La<sub>2</sub>PSe (space group P4/mmm, no. 123) | DFT (PBEsol) | longitudinal acoustic velocity (polycrystalline average) 4.817 km/s | v<sub>t</sub> (polycrystal) 2.723 km/s | Debye temperature derived from elastic moduli 300.9 K
NbIr<sub>3</sub> (space group Pm-3m, no. 221) | PET-OMAD-S (machine-learned potential) | longitudinal acoustic velocity (polycrystalline average) 5.428 km/s | v<sub>t</sub> (polycrystal) 3.174 km/s | Debye temperature derived from elastic moduli 428.3 K
AlBN<sub>2</sub> (space group R3m, no. 160), -2% biaxial strain in the (11-20) plane | DFT (PBEsol) | longitudinal acoustic velocity (polycrystalline average) 11.66 km/s | v<sub>t</sub> (polycrystal) 6.405 km/s | Debye temperature derived from elastic moduli 1063 K
B3 zinc(II) oxide, -4.5% uniaxial strain along [111] | DFT (PBEsol) | longitudinal acoustic velocity (polycrystalline average) 5.905 km/s | v<sub>t</sub> (polycrystal) 2.519 km/s | Debye temperature derived from elastic moduli 374.9 K; vs expt.: unstrained ZnO (P63mc): longitudinal speed of sound 6340 m/s, transverse speed of sound 3 km/s, Debye temperature 440 K (calorimetric, adiabatic calorimetry below 20 K)
sphalerite zinc telluride, -3.6% biaxial strain in the (001) plane | DFT (PBEsol) | longitudinal acoustic velocity (polycrystalline average) 3.924 km/s | v<sub>t</sub> (polycrystal) 1.987 km/s | Debye temperature derived from elastic moduli 221.1 K; vs expt.: unstrained ZnTe (F-43m): longitudinal speed of sound 3.8 km/s (298 K), Debye temperature 220 K (from elastic constants, from measured elastic constants)
RuOsAl<sub>2</sub> (space group P4/mmm, no. 123) | DFT (PBEsol) | longitudinal acoustic velocity (polycrystalline average) 6.090 km/s | v<sub>t</sub> (polycrystal) 3.352 km/s | Debye temperature derived from elastic moduli 469.2 K
ZrSc2B6 (space group R-3m) | DFT-LDA | longitudinal acoustic velocity (polycrystalline average) 10.67 km/s | v<sub>t</sub> (polycrystal) 6.993 km/s | Debye temperature derived from elastic moduli 1069 K
Mo<sub>3</sub>Ag (space group Pm-3m, no. 221) | PET-OMat-S (machine-learned potential) | longitudinal acoustic velocity (polycrystalline average) 5.513 km/s | v<sub>t</sub> (polycrystal) 2.831 km/s | Debye temperature derived from elastic moduli 375.4 K
niningerite (magnesium sulphide) | DFT (PBEsol) | longitudinal acoustic velocity (polycrystalline average) 7.523 km/s | v<sub>t</sub> (polycrystal) 4.523 km/s | Debye temperature derived from elastic moduli 575.3 K
AuCu3-type LuPd<sub>3</sub> | PET-OMAD-S (machine-learned potential) | longitudinal acoustic velocity (polycrystalline average) 4.452 km/s | v<sub>t</sub> (polycrystal) 2.398 km/s | Debye temperature derived from elastic moduli 314.4 K
NaZn<sub>3</sub> (space group Pm-3m, no. 221) | PET-OMAD-S (machine-learned potential) | longitudinal acoustic velocity (polycrystalline average) 3.420 km/s | v<sub>t</sub> (polycrystal) 2.059 km/s | Debye temperature derived from elastic moduli 265.0 K
rock-salt calcia | DFT-LDA | longitudinal acoustic velocity (polycrystalline average) 8.294 km/s | v<sub>t</sub> (polycrystal) 4.941 km/s | Debye temperature derived from elastic moduli 691.4 K; vs expt.: longitudinal speed of sound 8.211 km/s (rock salt, single crystal, 298 K, Hill average from single-crystal constants, ultrasonic pulse), transverse speed of sound 4.932 km/s (rock salt, 298 K, Hill average of single-crystal constants, ultrasonic pulse), Debye temperature 674.4 K (rock salt, single crystal, 298 K, from elastic constants, Hill average from single-crystal constants)
antifluorite dipotassium sulfide | PET-OMAD-S (machine-learned potential) | longitudinal acoustic velocity (polycrystalline average) 4.248 km/s | v<sub>t</sub> (polycrystal) 2.394 km/s | Debye temperature derived from elastic moduli 247.5 K
rock-salt lead(II) telluride (space group Fm-3m, no. 225) | DFT (PBEsol) | longitudinal acoustic velocity (polycrystalline average) 3.128 km/s | v<sub>t</sub> (polycrystal) 1.809 km/s | Debye temperature derived from elastic moduli 185.8 K; vs expt.: longitudinal speed of sound 2910 m/s (rock-salt, ultrasonic), transverse speed of sound 1600 m/s (NaCl type), Debye temperature 135.2 K (rocksalt, overall value, powder X-ray diffraction)
Al<sub>3</sub>GaP<sub>4</sub> (space group P-43m, no. 215) | DFT (PBEsol) | longitudinal acoustic velocity (polycrystalline average) 7.321 km/s | v<sub>t</sub> (polycrystal) 4.121 km/s | Debye temperature derived from elastic moduli 499.7 K
YCd (space group Pm-3m) | PET-OMAD-S (machine-learned potential) | longitudinal acoustic velocity (polycrystalline average) 3.674 km/s | v<sub>t</sub> (polycrystal) 1.899 km/s | Debye temperature derived from elastic moduli 216.2 K